DFT results

Q: What does GGA-PBEsol give for Fe5Co4Mn (P4/mmm, #123)?
A: The N(E) within ~0.2 eV of EF is 0.959 states/eV per atom, the spin polarization near EF is -23.66 % and the largest on-site spin moment is 2.681 μ_B.

Task: estimate the MS2 result for magnesium germanium nitride (P-6m2, #187) (remark: doubtful).
Answer: N(E) within ~0.2 eV of EF 0.068 states/eV per atom

Q: What does rVV10 give for a free-standing 2D crystal of TiSeTe?
A: The N(E) within ~0.2 eV of EF is 0.462 states/eV per atom.

Q: What does DFT-LDA give for Mo3Al (Immm) (+1.5% shear strain between [010] and [001])?
A: The N(E) within ~0.2 eV of EF is 0.720 states/eV per atom, the mean magnitude of the group velocity on the Fermi surface is 3.927 10⁵ m/s, the strain energy is 0.823 meV/atom and the shear stress is 1.178 GPa.

Q: What does GGA-PBE give for Fe6GaSn (P-6m2) (at 2.5 GPa)?
A: The N(E) within ~0.2 eV of EF is 0.572 states/eV per atom, the spin polarization near EF is -26.04 % and the largest on-site spin moment is 2.227 μ_B.

Task: estimate the optB88-vdW result for Ni3Sn2Sb2 (C2/m, #12) (ε_biax = +1% in the (100) plane).
Answer: N(E) within ~0.2 eV of EF 0.489 states/eV per atom, strain energy 1.592 meV/atom and average in-plane stress (σxx + σyy)/2 (tensile > 0) 1.277 GPa

Q: What does DFT-LDA give for In4NPAs2 (R3m, #160)?
A: The N(E) within ~0.2 eV of EF is 0.090 states/eV per atom.

Task: estimate the r²SCAN result for FeB3N4 (P-6m2) (at 1.5 GPa).
Answer: N(E) within ~0.2 eV of EF 0.143 states/eV per atom

Task: estimate the r²SCAN result for B27 titanium monosilicide (ε_biax = +1% in the (001) plane).
Answer: N(E) within ~0.2 eV of EF 0.266 states/eV per atom

Q: What does r²SCAN give for ZrVN2 (P-3m1, #164) (ε_biax = -1.5% in the (0001) plane)?
A: The N(E) within ~0.2 eV of EF is 0.640 states/eV per atom and the mean magnitude of the group velocity on the Fermi surface is 3.414 10⁵ m/s.

Task: estimate the rev-vdW-DF2 result for CuInSn2 (P-3m1, #164).
Answer: N(E) within ~0.2 eV of EF 0.362 states/eV per atom and mean magnitude of the group velocity on the Fermi surface 9.274 10⁵ m/s

Task: estimate the DFT-LDA result for heazlewoodite-type trinickel diselenide.
Answer: N(E) within ~0.2 eV of EF 0.417 states/eV per atom

Q: What does SCAN give for CrB-type vanadium monoboride (Cmcm, #63) (ε_biax = +0.75% in the (001) plane)?
A: The N(E) within ~0.2 eV of EF is 0.291 states/eV per atom and the mean magnitude of the group velocity on the Fermi surface is 4.003 10⁵ m/s.

Q: What does revPBE give for cobalt monosilicide (F-43m, #216)?
A: The N(E) within ~0.2 eV of EF is 0.488 states/eV per atom and the mean magnitude of the group velocity on the Fermi surface is 5.838 10⁵ m/s.

Experiment gives Cu (Fm-3m) a shear modulus of 44 GPa (fcc), a Young's modulus of 124 GPa (fcc), a C11 of 168.3 GPa (single crystal, 298 K) and a C12 of 121.4 GPa (single crystal, 300 K).
Task: estimate the DFT-LDA result for face-centered cubic copper.
Answer: N(E) within ~0.2 eV of EF 0.286 states/eV per atom, mean magnitude of the group velocity on the Fermi surface 11.29 10⁵ m/s, VRH shear modulus G 61.17 GPa, Young's modulus (Voigt–Reuss–Hill average) 164.8 GPa, elastic modulus C11 221.8 GPa and elastic modulus C12 159.0 GPa

Task: estimate the GGA-PBEsol result for Ta3WC4 (R-3m) (+2% uniaxial strain along [0001], other dimensions held).
Answer: N(E) within ~0.2 eV of EF 0.349 states/eV per atom, strain energy 7.663 meV/atom and axial stress under uniaxial loading (tensile positive) 11.24 GPa